With r²SCAN+rVV10, we obtain for monoclinic C17H17NO4Zn (C2) a gap slope with pressure of -153 meV/GPa, a calculated gap slope with log volume of 1.78 eV, a calculated least direct gap slope with log volume of 1.77 eV and a hydrostatic bulk modulus of 11.7 GPa.

Calculations on monoclinic SrAsS3 (P2_1/c) with r²SCAN+rVV10 yield a gap slope with pressure of -18.0 meV/GPa, a calculated gap slope with log volume of 0.60 eV, a calculated least direct gap slope with log volume of -0.11 eV and a hydrostatic bulk modulus of 33.1 GPa.

Calculations on tetragonal YIn(PO4)2 (I-4m2) with r²SCAN yield a gap slope with pressure of 63.0 meV/GPa, a calculated gap slope with log volume of -9.08 eV, a calculated least direct gap slope with log volume of -9.08 eV and a hydrostatic bulk modulus of 144 GPa.

With r²SCAN, we obtain for BaCaZnSn (F-43m) a gap slope with pressure of -44.2 meV/GPa, a calculated gap slope with log volume of 1.40 eV, a calculated least direct gap slope with log volume of 0.88 eV and a hydrostatic bulk modulus of 31.7 GPa.

Calculations on cubic SrCa3O4 (Pm-3m) with r²SCAN yield a gap slope with pressure of -12.0 meV/GPa, a calculated gap slope with log volume of 1.32 eV, a calculated least direct gap slope with log volume of 1.32 eV and a hydrostatic bulk modulus of 110 GPa.

With r²SCAN+rVV10, we obtain for hexagonal boron nitride a gap slope with pressure of -36.1 meV/GPa, a calculated gap slope with log volume of 1.27 eV, a calculated least direct gap slope with log volume of 2.99 eV and a hydrostatic bulk modulus of 35.2 GPa. Measurements on BN (P63/mmc) find a pressure slope of the gap of -36 meV/GPa (for the indirect gap, from the optical absorption edge) and a bulk modulus of 36.7 GPa (h-BN).

With r²SCAN, we obtain for orthorhombic calcium metavanadate (C222) a gap slope with pressure of -26.0 meV/GPa, a calculated gap slope with log volume of 1.30 eV, a calculated least direct gap slope with log volume of 1.22 eV and a hydrostatic bulk modulus of 50.0 GPa. In experiments on CaV2O6 (C2/m), the bulk modulus is 49.1 GPa (powder, high-pressure synchrotron X-ray diffraction).

With r²SCAN+rVV10, we obtain for orthorhombic Cs3Cu2Br5 (Pnma) a gap slope with pressure of 177 meV/GPa, a calculated gap slope with log volume of -2.78 eV, a calculated least direct gap slope with log volume of -2.83 eV and a hydrostatic bulk modulus of 15.7 GPa.

With r²SCAN+U, we obtain for triclinic BiFeO(AsO4) (P-1) a gap slope with pressure of -3.5 meV/GPa, a calculated gap slope with log volume of 0.23 eV, a calculated least direct gap slope with log volume of 0.13 eV, a log moment slope with log volume of 0.03 and a hydrostatic bulk modulus of 65.1 GPa.

Calculations on triclinic C22H24N2NiO8 (P-1) with r²SCAN+rVV10 yield a gap slope with pressure of -72.3 meV/GPa, a calculated gap slope with log volume of 1.27 eV, a calculated least direct gap slope with log volume of 1.18 eV and a hydrostatic bulk modulus of 17.6 GPa.

With r²SCAN+rVV10, we obtain for tetragonal Ba4BiTe2Br (I4/mmm) a gap slope with pressure of -104 meV/GPa, a calculated gap slope with log volume of 2.99 eV, a calculated least direct gap slope with log volume of 3.05 eV and a hydrostatic bulk modulus of 28.9 GPa.

With r²SCAN, we obtain for trigonal LGS (P3) a gap slope with pressure of 47.3 meV/GPa, a calculated gap slope with log volume of -4.69 eV, a calculated least direct gap slope with log volume of -4.54 eV and a hydrostatic bulk modulus of 99.0 GPa.